At the mBEEF level, Zr₂O [P3̄m1] shows a density of electronic states g(E) within roughly 0.2 eV on either side of the Fermi level of 0.268 states/eV per atom and an avg. Fermi velocity vF of 6.133 10⁵ m/s.
At the r²SCAN level, AuPdPtMg [Pmmm] shows a lattice constant a of 3.918 Å, a lattice constant b of 4.004 Å, a c of 4.023 Å, a ρ of 13.76 g/cc and an avg. NN distance rNN of 2.801 Å.
According to r²SCAN, BiCo₄Mn₄Sb₃ [P4̄3m] (remark: doubtful) has a C44 of 57.27 GPa, a largest atomic spin magnetic moment of 3.886 μ_B, a Poisson's ratio from the Hill-averaged bulk and shear moduli of 0.251, a polycrystalline longitudinal elastic wave velocity vl of 4.541 km s⁻¹, a transverse elastic wave velocity in the polycrystal of 2.619 km s⁻¹ and a Debye characteristic temperature from elastic data of 336.4 K.
At the PET-OMat-S (machine-learned potential) level, IrCo₃Ba₂As₄ [C222] shows a VRH shear modulus G of 33.96 GPa, a polycrystalline Young's modulus (Hill) of 87.03 GPa, a maximum phonon frequency at Γ (simulation cell) of 277.1 1/cm, a Poisson's ratio from the Hill-averaged bulk and shear moduli of 0.281, a polycrystalline longitudinal elastic wave velocity vl of 3.818 km s⁻¹ and a transverse elastic wave velocity in the polycrystal of 2.106 km s⁻¹.
According to rVV10, Zr2SnS6 [C2/m] (on the lattice of Zr2TiS6) has a softest optical mode frequency at q = 0 (negative if unstable) of 50.17 1/cm.
According to PBEsol, Zn₂K₃RbSe₄ [Cm] has a softest optical mode frequency at q = 0 (negative if unstable) of 61.42 1/cm, a mean high-frequency relative permittivity of 4.400 and a n_avg (long-wavelength limit, mean over directions) of 2.098.
At the HSE06 level, ZnCd₂Be₂Te₅ [R3m] shows a calculated Eg (direct) of 2.166 eV.
At the LDA level, Sc2InAl3Sb6 [Pm] (remark: doubtful: it includes the strain energy of another functional's geometry) shows a formation energy from the elements of -0.3 eV atom⁻¹.
At the PBEsol level, Zr₂SrBaO₆ [P6̄m2] shows a hole effective mass mh* harmonically averaged over directions of 1.826 m_0 and a maximum phonon frequency at Γ (simulation cell) of 847.7 1/cm.
At the HSE06 level, Cu₅Ti [F4̄3m] shows a calculated band gap of 0.0 eV.
According to PBEsol, Zn3CoN [P4/mmm] (+1% uniaxial strain along [001]) has a density of electronic states g(E) within roughly 0.2 eV on either side of the Fermi level of 0.377 states/eV per atom, a degree of spin polarisation around EF of -1.96 %, a largest atomic spin magnetic moment of 0.576 μ_B, an E_strain of 0.923 meV per atom and a uniaxial stress (tension positive) of 2.445 GPa.
At the HSE06 level, BiY₄La₄Sb₃ [I4mm] shows a calculated band gap of 0.0 eV.
At the LDA level, TiZrHfMg₃N₆ [C2] shows a hole effective mass mh* harmonically averaged over directions of 0.449 m_0.
According to PBEsol, V₃Ti₅ [P4/mmm] has a C33 of 161.3 GPa, a C44 of 31.77 GPa, a Poisson's ratio from the Hill-averaged bulk and shear moduli of 0.393, a polycrystalline longitudinal elastic wave velocity vl of 5.704 km s⁻¹, a transverse elastic wave velocity in the polycrystal of 2.396 km s⁻¹ and a Debye characteristic temperature from elastic data of 326.0 K.
According to HSE06, PdPtAgTa [I4̄m2] has a calculated band gap of 0.0 eV.
According to HSE06, rock-salt strontia ((110) biaxial strain, ε = -2.4%) has a calculated band gap of 4.7 eV. As measured, unstrained SrO (Fm-3m) has a band gap of 6.0 eV.
At the r²SCAN level, ZnIr₂La₂ [Immm] shows a λ of 0.876 and an electron MFP at 300 K of 3.285 nm.
At the r²SCAN level, Ni₂PtPd [P4/mmm] shows a softest optical mode frequency at q = 0 (negative if unstable) of 124.0 1/cm.
According to SCAN, InZrHf₂C [P4/mmm] has a formation energy from the elements of -0.6 eV atom⁻¹.
According to r²SCAN, IrSi2 [I4/mcm] has a formation energy from the elements of -0.3 eV atom⁻¹.
At the r2SCAN+rVV10 level, SnO (stannous oxide) [Pmn2₁] shows a softest optical mode frequency at q = 0 (negative if unstable) of 103.2 1/cm.
According to rigid-ion Morse (force field), ZnSiO₃ (zinc metasilicate) [R3c] has a cell volume per atom of 9 Å3/atom. When ZnSiO3 (C2/c) is measured, the volume is 11.05 Å³/atom (diffraction).
At the HSE06 level, Hg₆SeSTe₄ [C2] shows a cell volume per atom of 32 Å3/atom.
At the PBEsol level, Cu2ZnSiS4 [Pmn21] (+1.5% biaxial strain in the (001) plane) (remark: doubtful) shows a mean high-frequency relative permittivity of 7.685 and a n_avg (long-wavelength limit, mean over directions) of 2.772.
At the PBEsol level, Y10PN [P2/m] (+3% biaxial strain in the (001) plane) shows a softest optical mode frequency at q = 0 (negative if unstable) of 35.70 1/cm.
According to r2SCANh, ScK₂F₅ [P4/mmm] has a calculated Eg (direct) of 8.297 eV.
At the r²SCAN level, TlHg₂LiSe₄ [I4̄2m] shows a CBM effective mass of 0.06 m_0.
At the rev-vdW-DF2 level, AlRhF₆ [R3̄] shows a calculated band gap of 1.9 eV.
According to optPBE-vdW, V₃NbPt₄ [I4/mmm] (lattice fixed to that of Co₄NbV₃) has a density of electronic states g(E) within roughly 0.2 eV on either side of the Fermi level of 0.684 states/eV per atom.
At the MACE-MPA-0 (machine-learned potential) level, CsAu2RhCl6 [R-3] shows a cell volume per atom of 32 Å3/atom.
According to PBEsol, NiBaO₂ [Cmcm] ([001]–[010] shear strain: +3.6%) has an E_strain of 1.331 meV per atom and a shear stress τ of 0.775 GPa.
At the LDA level, PdSrAs [P6₃/mmc] (remark: without LO-TO splitting) shows an ω_max(Γ) of 236 1/cm.